First-principles data

Within HSE06, F1 Nb1 O2 (Cc) is found to have a calculated direct gap Eg^dir of 4.19 eV. As measured, F1 Nb1 O2 (alloy, Pm-3m) has a band gap of 3.1 eV (diffuse reflectance).
The (012) surface of In2WO6 (P212121) was studied in r2SCAN, where its surface formation energy equals 1.19 J m⁻².